First-principles data

Crystal & Space group & System & Theory & Remark & Formation enthalpy [eV/atom] & observed \\
\hline
orthorhombic ordered Sc$_{2}$Hf$_{0.5}$Ti$_{0.5}$O$_{5}$ & Amm2 & - & DFT (PBEsol) & - & -3.57 & - \\
triclinic VSeSN$_{3}$Cl$_{2}$ & P$\bar{1}$ & - & PET-OMat-S+D3(BJ) (machine-learned potential) & - & -0.30 & - \\
AgSnSiAs3 & P1 & - & r2SCAN meta-GGA & - & -0.04 & - \\
triclinic ordered LiGaSTe$_{0.75}$Se$_{0.25}$ & P1 & - & DFT (PBEsol) & - & -0.83 & - \\
monoclinic ordered Ti$_{4}$Al$_{0.5}$Ga$_{2.5}$ & C2/m & - & HSE06 hybrid DFT & - & -0.46 & - \\
orthorhombic Sr$_{2}$MgBi$_{2}$ & Cmc2$_{1}$ & - & PET-OMat-S (machine-learned potential) & - & -0.76 & - \\
rhombohedral Ge$_{4}$C & R$\bar{3}$m & - & DFT (PBEsol) & - & 0.49 & - \\
monoclinic ordered WTe$_{0.75}$S$_{1.25}$ & Pm & - & rVV10 & - & -0.48 & - \\
monoclinic ordered MgS$_{0.2}$Te$_{0.6}$Se$_{0.2}$ & Cm & - & SCAN & doubtful: it includes the strain energy of another functional's geometry & -1.19 & - \\
orthorhombic Cs$_{3}$TaS$_{2}$Se$_{2}$ & Fmm2 & - & MACE-MPA-0 (machine-learned potential) & - & -1.24 & - \\
triclinic ordered Si$_{0.375}$Ge$_{0.625}$O$_{2}$ & P1 & - & DFT (PBEsol) & - & -2.09 & - \\
Sc3InGaN5 & Imm2 & - & MS0 & doubtful: it includes the strain energy of another functional's geometry & -1.14 & - \\
orthorhombic ordered Sr$_{0.25}$Ca$_{0.75}$Se & Imma & - & DFT-LDA & doubtful: it includes the strain energy of another functional's geometry & -2.19 & - \\
monoclinic TaWO$_{4}$ & Cm & atomically thin sheet, 1 layer & r2SCAN meta-GGA & doubtful: it includes the strain energy of another functional's geometry & -2.25 & - \\
orthorhombic NiYb & Pnma & - & BEEF-vdW & doubtful: it includes the strain energy of another functional's geometry & -0.30 & formation enthalpy -56 kJ/mol (direct reaction calorimetry) \\
monoclinic AlB$_{7}$N$_{4}$P$_{4}$ & Cm & atomically thin sheet, 1 layer & r2SCAN+D3(BJ) & - & -0.38 & - \\
Be8HfZr3 & Fmmm & - & DFT (PBEsol) & - & -0.16 & - \\
tetragonal TaPd$_{2}$Cu & P4/mmm & - & r2SCAN+SOC & - & -0.25 & - \\
ZrSe2 & P-6m2 & - & SevenNet-l3i5 (machine-learned potential) & doubtful: it includes the strain energy of another functional's geometry & -1.28 & - \\
ordered inverse spinel dizinc titanate & - & - & DFT-LDA & doubtful: it includes the strain energy of another functional's geometry & -2.39 & formation enthalpy -1649.8 kJ/mol (tetragonal, 298 K) \\
monoclinic ordered Ba$_{2}$Sn$_{0.5}$Ge$_{0.5}$Bi$_{2}$ & Cm & - & r2SCAN meta-GGA & - & -0.82 & - \\
Ru₄IrNiAl₄ & P4mm, tetragonal & - & SevenNet-0 (machine-learned potential) & - & -0.56 & - \\
tetragonal Al$_{2}$BP$_{2}$As & I$\bar{4}$m2 & - & r2SCAN meta-GGA & - & -0.35 & - \\
hexagonal MnNiSn & P6$_{3}$/mmc & - & PET-OMat-S (machine-learned potential) & - & -0.11 & - \\